PET-MAD-S 1.6 (machine-learned potential) gives Ni2Ge in Pnma (-2.25% biaxial strain in the (001) plane) an energy relative to the unstrained cell of 7.641 meV/atom and a mean in-plane stress, positive in tension of -4.896 GPa.
MACE-MPA-0 (machine-learned potential) predicts that Ta2O5 in I4/mmm has a volume of 19.0 Å³/atom. Measurements on Ta2O5 (Pmmm) find a volume of 12.73 Å³/atom (diffraction).
r2SCAN predicts that Pb2ZrTiO6 in Pmm2 (+2% biaxial strain in the (010) plane) (remark: doubtful: it includes the strain energy of another functional's geometry) has an energy relative to the unstrained cell of 11.72 meV/atom.
PBEsol predicts that Y3InO in Pm-3m has a volume of 21.0 Å³/atom.
PBE gives cerussite (PbCO3) in Pnma (-1% biaxial strain in the (001) plane) a volume of 14.0 Å³/atom. Experimentally, unstrained PbCO3 (Pnma) has a volume of 13.50 Å³/atom (diffraction).
PET-MAD-S 1.6 (machine-learned potential) predicts that ScYAl2N4 in P2/m has a bulk modulus of 203 GPa.
SCAN predicts that Ba3ZrTi2O9 in Pmm2 (remark: doubtful) has a hole mass (harmonic mean over directions) of 1.329 m_e.
PBE predicts that Cu2In in P63/mmc (constrained to the Ag2In lattice) has a density of states within about 0.2 eV of the Fermi level of 0.282 states/eV per atom.